Simulation summary

We ran PBEsol on ZnAuCuGeS4 (space group I-4) (remark: without LO-TO splitting) and found that its highest-frequency Γ mode without LO–TO splitting is 345 cm⁻¹. When BaNaMg2In2 (space group P-3m1) is calculated with PET-OMat-S (machine-learned potential) (remark: without LO-TO splitting), the highest-frequency Γ mode without LO–TO splitting is 213 cm⁻¹. In the lab, GeBi2Te4 (R-3m) at ambient pressure shows a highest zone-centre phonon of 152 cm⁻¹ (single crystal, 300 K, Raman scattering). We ran rVV10 on GeBi2Te4 (space group R-3m) (pressure: 1.5 GPa) (remark: without LO-TO splitting) and found that its highest-frequency Γ mode without LO–TO splitting is 145 cm⁻¹. When Ga2CdBa2O6 (space group C2/m) is calculated with PBEsol (remark: without LO-TO splitting), the highest-frequency Γ mode without LO–TO splitting is 725 cm⁻¹. We ran AM05 on OsSi2 (space group Fm-3m) (remark: without LO-TO splitting) and found that its highest-frequency Γ mode without LO–TO splitting is 299 cm⁻¹. We ran PBEsol on ScAsO4 (scandium orthoarsenate) (space group P2_1/c) (remark: without LO-TO splitting) and found that its highest-frequency Γ mode without LO–TO splitting is 768 cm⁻¹. We ran r2SCAN on Ir7Ti (space group Fm-3m) (+2% biaxial (001) strain at constant perpendicular cell length) (remark: without LO-TO splitting) and found that its highest-frequency Γ mode without LO–TO splitting is 192 cm⁻¹. When Au2YGe2 (space group I4/mmm) (pressure: 9 GPa) is calculated with HSEsol (remark: without LO-TO splitting), the highest-frequency Γ mode without LO–TO splitting is 339 cm⁻¹. We ran r2SCAN on Cu3Au2 (space group I4/mmm) (remark: without LO-TO splitting) and found that its highest-frequency Γ mode without LO–TO splitting is 203 cm⁻¹. When ordered Mg0.25Zn0.75S0.5Te0.5 (space group C2) (+1.6% [100] uniaxial strain) is calculated with HSE06 (remark: without LO-TO splitting), the highest-frequency Γ mode without LO–TO splitting is 343 cm⁻¹. When Y2Ni2Te (space group P-6m2) (+1% biaxial strain in the (0001) plane) is calculated with PBEsol (remark: without LO-TO splitting), the highest-frequency Γ mode without LO–TO splitting is 245 cm⁻¹. We ran PET-OMAD-S (machine-learned potential) on ZnTi5 (space group P4/mmm) (remark: doubtful: it relaxed to a cell whose proportions differ from the given one's by over 8%; without LO-TO splitting) and found that its highest-frequency Γ mode without LO–TO splitting is 224 cm⁻¹. Experimentally, YNbO4 (M fergusonite (monoclinic), C2/c) has a highest zone-centre phonon of 815 cm⁻¹ (powder, Raman-active modes only, Raman spectroscopy). We ran r2SCAN on YNbO4 (yttrium orthoniobate) (space group Cmc2_1) (remark: without LO-TO splitting) and found that its highest-frequency Γ mode without LO–TO splitting is 866 cm⁻¹. We ran r2SCAN on Cu2ScAlSe4 (space group I-42m) (+1% biaxial strain in the (001) plane) (remark: without LO-TO splitting) and found that its highest-frequency Γ mode without LO–TO splitting is 347 cm⁻¹. When AuCaAs (space group P-6m2) (+4.5% uniaxial deformation along [1-100], cell otherwise fixed) is calculated with PBEsol (remark: without LO-TO splitting), the highest-frequency Γ mode without LO–TO splitting is 167 cm⁻¹. When In4NSbPAs (space group Cm) is calculated with SOGGA (remark: without LO-TO splitting), the highest-frequency Γ mode without LO–TO splitting is 495 cm⁻¹.